Computed values

r2SCANh gives BeCd5S3Te3 [Cm] (ε_biax = -3.6% in the (001) plane) a calculated bandgap energy of 1.62 eV. PET-MAD-S 1.6 (machine-learned potential) predicts that CuCd2InSe4 [Cm] has an E_f of -0.63 eV atom⁻¹. r²SCAN predicts that SnPt6Ta [P4/mmm] has an E_f of -0.55 eV atom⁻¹. v2-sregTM gives Pt6RhMn [I4/mmm] a near-Fermi-level density of states (DOS, window half-width ≈ 0.4 eV) of 1.116 states/eV per atom and a largest local spin magnetic moment μ_spin of 3.906 Bohr magnetons. HSE gives Mn2CaP2 [I4/mmm] (ε_biax = -0.5% in the (001) plane) a calculated bandgap energy of 0.00 eV. r²SCAN predicts that Au2NaRb3P2 [Pm] has an E_f of -0.54 eV atom⁻¹. HSE predicts that Na2Ga2GeSn [P-6m2] has an average volume per atom of 21.4 Å3/atom. In experiments on MgTiO3 (R-3), the bulk modulus is 161 GPa (single crystal, high-pressure single-crystal X-ray diffraction). rigid-ion Morse (force field) predicts that MgTiO3 [Cmcm] (on the lattice of MgSiO3) has a bulk elastic modulus of 331 GPa. r²SCAN gives InHgPS [R3m] a G_H of 25.38 GPa, a Hill-averaged Young's modulus of 67.02 GPa, a single-crystal elastic constant C11 of 99.38 GPa, a single-crystal elastic constant C12 of 41.90 GPa and a single-crystal elastic constant C13 of 40.43 GPa. GGA-PBEsol gives SnY4GeSe2 [P2/m] (lattice parameters set to Sc4SnGeSe2 values) a reflectance (589 nm) of 46.07 %, a n(589 nm) of 2.833, an imaginary part of the refractive index at 589 nm of 2.514, a n(193 nm) of 2.034 and an imaginary part of the refractive index at 193 nm of 1.967. r²SCAN predicts that In6P3NSb2 [P3m1] has a near-Fermi-level density of states (DOS, window half-width ≈ 0.4 eV) of 0.090 states/eV per atom. PET-MAD-S 1.6 (machine-learned potential) predicts that Al7P2AsSb4 [R3m] has a single-crystal elastic constant C44 of 30.04 GPa, a Poisson's ratio from the Hill-averaged bulk and shear moduli of 0.267, a Vickers hardness predicted by an empirical model of 4.967 GPa, a longitudinal wave velocity of the polycrystalline aggregate of 5.268 km s⁻¹, an isotropic aggregate V_S of 2.969 km s⁻¹ and a Debye temperature from elastic wave velocities of 332.6 K. GGA-PBEsol predicts that YLaRb2O4 [P2/m] has a bulk elastic modulus of 79 GPa. GGA-PBEsol gives Hf2CaSrO6 [P4/mmm] (remark: doubtful) a hole conductivity effective mass (directional harmonic mean) of 1.255 m₀. MS-PBEl predicts that vanadium(IV) selenide (VSe2) [P-3m1] (ferromagnetically ordered) (remark: doubtful) has a magnetization M of 0.34 μ_B/atom. SCAN gives Al5PtNi4 [P4/mmm] a near-Fermi-level density of states (DOS, window half-width ≈ 0.2 eV) of 0.399 states/eV per atom. SevenNet-l3i5+D3(BJ) (machine-learned potential) gives GaIn2Se2S [P3m1] an E_f of -0.53 eV atom⁻¹. r2SCAN+rVV10 predicts that Nb2MoSe4Te2 [P3m1] has an a-axis lattice constant of 3.488 angstrom, a cell length c of 20.63 angstrom, a mass density of 6.515 g/cc, a mean NN distance of 2.643 angstrom, a shortest Mo–X distance (X in the first shell) of 2.714 angstrom and a first-shell Mo bond distance (max.) of 2.716 angstrom. r²SCAN gives Sn2Ni3Co [P-3m1] (ε_biax = -1.2% in the (0001) plane) a near-Fermi-level density of states (DOS, window half-width ≈ 0.2 eV) of 0.643 states/eV per atom, a strain energy per atom of 5.061 meV per atom and a mean in-plane normal stress in the tension-positive convention of -5.166 GPa. PET-OMat-S (machine-learned potential) predicts that ZrPdCuIn [F-43m] has an E_f of -0.48 eV atom⁻¹. LDA gives SnHf3 [P6_3/mmc] a near-Fermi-level density of states (DOS, window half-width ≈ 0.2 eV) of 0.744 states/eV per atom. OFR2 gives Sc2FeSi2 [P4/mbm] (lattice parameters set to FeTi2Si2 values) a near-Fermi-level density of states (DOS, window half-width ≈ 0.2 eV) of 0.585 states/eV per atom, a spin polarization around the Fermi energy of 2.16 % and a largest local spin magnetic moment μ_spin of 0.917 Bohr magnetons. GGA-PBEsol predicts that FeMn3B3C [Pm] (ε_biax = +2.4% in the (001) plane) has an average volume per atom of 8.0 Å3/atom. PBEsol+DMFT gives Ni2GdP2 [I4/mmm] (+0.8% axial strain in the [100] direction) a maximum long-time d-shell magnetic moment in the paramagnetic phase of 0.025 Bohr magnetons, a largest instantaneous d-shell magnetic moment of 0.967 Bohr magnetons and an effective mass enhancement of 1.148.